{"formula": "CsIF2", "sg": "C2/m, monoclinic", "xc": "r2SCAN+rVV10", "volume [Å³/atom]": 27.3}
{"formula": "NbOF3", "sg": "Cm", "xc": "r2SCAN, of the electrons alone", "optical anisotropy Δn": 0.301, "refractive index (RI)": 1.749}
{"formula": "Ta3CAs", "sg": "Cmcm", "xc": "r2SCAN meta-GGA", "flat-surface solar absorptance [%]": 40, "Q_LSP (−ε′/ε″) at 633 nm": 0.08, "R at 633 nm [%]": 52, "luminous transmittance in daylight (10 nm film) [%]": 27, "ΔR between polarizations at 633 nm [points]": 6, "second-highest principal plasma energy divided by the highest": 0.95}
{"formula": "NaTlB2S6", "sg": "P1", "xc": "r2SCAN+rVV10", "E_f [eV atom⁻¹]": -0.58}
{"formula": "Lu5Ni2Sb", "sg": "I4/mcm, tetragonal", "xc": "r2SCAN+rVV10, from the Fermi surface", "⟨ω_p⟩ [eV]": 2.11}
{"formula": "BaCu4Se3", "sg": "Cmcm, orthorhombic", "xc": "r2SCAN meta-GGA", "E_f [eV atom⁻¹]": -0.70}
{"formula": "CaCd3Ge4P8", "sg": "P-4, tetragonal", "xc": "a learned potential, quasi-harmonic to first order, on a structure that the potential relaxed and DFT didn't", "mean linear thermal expansivity at 300 K calculated with a machine-learned force field (MLFF) [ppm/K]": 2.5, "linear thermal expansivity α averaged over 300–1000 K with a machine-learned force field [ppm/K]": 3.3, "MLIP-predicted mode-averaged Gruneisen parameter at T = 300 K": 0.33, "thermal pressure coefficient at 300 K from a machine-learning potential [MPa/K]": 0.54, "linear thermal expansion coefficient along the a axis at 300 K from a machine-learning potential [ppm/K]": 9.3, "linear thermal expansion coefficient along the b axis at 300 K from a machine-learned potential [ppm/K]": 9.3}
{"formula": "Hg3NbOF5", "sg": "Cm, monoclinic", "xc": "vdW-DF3-opt2", "net spin moment [Bohr magnetons per atom]": 0.00}
{"formula": "shandite Ni3Sn2S2", "experiment": "volume = 16.19 Å³/atom (diffraction)", "xc": "r2SCAN meta-GGA", "volume [Å³/atom]": 16.3}
{"formula": "CdTi2Si2N5", "sg": "R-3m, rhombohedral", "xc": "r2SCAN+rVV10", "width of the spectral range with hyperbolic behavior [eV]": 0.78, "CIELAB chroma C*_ab": 25, "L* value": 70, "color coordinate a*": 2, "b* component in CIE L*a*b* color space": 25, "minimum principal-axis plasma energy ħω_p,min [eV]": 0.23}
{"formula": "TiP-type HfAs", "sg": "P63/mmc", "xc": "r2SCAN meta-GGA", "ρ_el-ph (T = 300 K, lowest-resistivity direction) [μΩ-cm]": 31.81, "ratio of the largest to the smallest principal resistivity": 1.68, "r2SCAN electron-phonon resistivity at 77 K in the Ziman approximation [μΩ-cm]": 6.57, "phonon-limited (1/ρ)(dρ/dT) at T = 300 K from r2SCAN [% per K]": 0.355, "τ_Drude (300 K, r2SCAN) [fs]": 14.0, "ħω_p (r²SCAN) [eV]": 3.08}
{"formula": "LiMg2In2", "sg": "Cmcm", "case": "wavelength: 300, thickness: 10", "xc": "GGA-PBEsol", "b* component in CIE L*a*b* color space": 0.00, "CIELAB chroma C*_ab": 0.00, "flat-surface solar absorptance [%]": 19, "luminous transmittance in daylight (10 nm film) [%]": 16, "width of the spectral range with hyperbolic behavior [eV]": 0.00, "ΔR between polarizations at 300 nm [points]": 2}
{"formula": "Sr3O(O2)2", "sg": "I4/mmm", "xc": "DD-r2SCANH with spin-orbit coupling", "calculated band gap [eV]": 5.22}
{"formula": "RbBF4", "sg": "F-43m, cubic", "xc": "r2SCAN+rVV10", "calculated band gap [eV]": 7.96}
{"formula": "B2 ZrRu", "sg": "Pm-3m, cubic", "xc": "r2SCAN, from the optical spectrum", "Drude plasma frequency [eV]": 4.79}
{"formula": "Li2MnP2", "sg": "I-42d, tetragonal", "xc": "r2SCAN meta-GGA", "current spin polarization [%]": 100, "minimum plasma energy ħω_p over all directions [eV]": 1.42, "free-carrier plasma frequency along the direction where it is highest [eV]": 2.35, "resistivity × mean free path (ρλ) [10⁻¹⁶ Ω m²]": 43.9, "best-axis ρλ product [10⁻¹⁶ Ω m²]": 33.6, "ρλ along the worst axis [10⁻¹⁶ Ω m²]": 113.2}
{"formula": "BaPb2S3", "sg": "P-3m1, trigonal", "xc": "r2SCAN+rVV10", "volume [Å³/atom]": 28.3}
{"formula": "Cs2AgPSe4", "sg": "C2, monoclinic", "xc": "r2SCAN+rVV10", "net spin moment [Bohr magnetons per atom]": 0.00}
{"formula": "Zr3C2", "sg": "C2/c, monoclinic", "xc": "r2SCAN meta-GGA", "volume [Å³/atom]": 15.7}
{"formula": "Pb3O4", "sg": "Pbam, orthorhombic", "experiment": "Pb3O4 (P42/mbc): formation enthalpy = -1.064 eV/atom (298.15 K)", "xc": "r2SCAN meta-GGA", "E_f [eV atom⁻¹]": -1.13}
{"formula": "ScZrPt2", "sg": "Fm-3m", "case": "compare: mixture", "xc": "DFT-LDA", "calculated LDA band gap [eV]": 0.00}
{"formula": "LiMgRuGa", "sg": "F-43m, cubic", "xc": "GGA-PBE", "volume [Å³/atom]": 14.7}
{"formula": "Li7Cu5Ta4O16", "sg": "P2, monoclinic", "xc": "r2SCAN meta-GGA", "E_f [eV atom⁻¹]": -2.24}
{"formula": "Na2CuGaP2", "sg": "Pmmn", "xc": "an independent-particle absorption spectrum (r2SCAN+rVV10, shifted to HSE06's gap)", "589 nm birefringence": 0.744, "n at 589 nm": 3.70, "calculated absorption onset offset E_onset − E_g [eV]": 0.11}